Within GGA-PBE, TaSi [Cmmm] (remark: without LO-TO splitting) is found to have a top optical phonon of 385 cm-1.
Within DFT-LDA, tetragonal molybdenum monoboride (-2.4% biaxial strain in the (110) plane) is found to have a density of states within about 0.2 eV of the Fermi level of 0.306 states/eV per atom, an energy relative to the unstrained cell of 29.26 meV/atom and a mean in-plane stress, positive in tension of -20.10 GPa.
Within GGA-PBE, wurtzite MgTe [P63mc] (-1.2% biaxial strain in the (0001) plane) is found to have an energy relative to the unstrained cell of 1.902 meV/atom and a mean in-plane stress, positive in tension of -0.739 GPa.
FeScLa₂O₆ [R-3, #148] was studied in GGA-PBEsol (remark: doubtful), where its energy of formation equals -3.03 eV/atom.
GaInN₂ [Pmc2₁, #26] (-0.5% uniaxial strain along [001]) was studied in GGA-PBE, where its lattice constant a equals 3.380 Å, its lattice constant b equals 5.912 Å, its lattice constant c equals 5.481 Å, its density equals 6.445 g/cm³, its mean distance to the nearest neighbour equals 2.019 Å and its shortest distance from In to its first shell of neighbours equals 2.148 Å.
SnSi₅ [P3m1, #156] (on the lattice of GeSi5) was studied in GFN1-xTB (tight binding), where its elastic constant C44 equals 25.14 GPa, its Poisson's ratio (Hill average) equals 0.356, its longitudinal speed of sound in a polycrystal equals 6.667 km/s, its transverse speed of sound in a polycrystal equals 3.149 km/s and its elastic Debye temperature equals 374.6 K.
TlAlPAs [R3m] was studied in PBEsol+D3(BJ), where its volume equals 24.1 Å³/atom.
In experiments on MnNa2Cl4 (Pbam), a = 6.93, b = 11.86, c = 3.86 Å (diffraction, on the paper's own axes). In experiments on MnNa2Cl4 (Sr2PbO4 type, Pbam), the density is 2.54 g/cm³ (single crystal, X-ray density). Within GGA-PBE, MnNa₂Cl₄ [Pbam, #55] (spins ferromagnetic) is found to have a lattice constant a of 6.953 Å, a lattice constant b of 12.02 Å, a lattice constant c of 3.865 Å, a density of 2.495 g/cm³ and a mean distance to the nearest neighbour of 2.619 Å.
beta-platinum dioxide [Pnnm, #58] (+2.4% biaxial strain in the (001) plane) was studied in PET-OMat-S (machine-learned potential), where its lowest optical phonon at the zone centre (negative if imaginary) equals 162.2 cm⁻¹.
TiSiO4 [P2] (+3% uniaxial strain along [001]) was studied in rigid-ion Morse (force field), where its lowest optical phonon at the zone centre (negative if imaginary) equals 35.27 cm⁻¹.
AlGaIn₂As₄ [Pmm2, #25] (+1.2% biaxial strain in the (010) plane) was studied in GGA-PBEsol, where its computed band gap equals 0.00 eV.
MoNbS₃Se [P3m1, #156] (at 1.5 GPa) was studied in PBE+D3(BJ), where its density of states within about 0.4 eV of the Fermi level equals 0.362 states/eV per atom.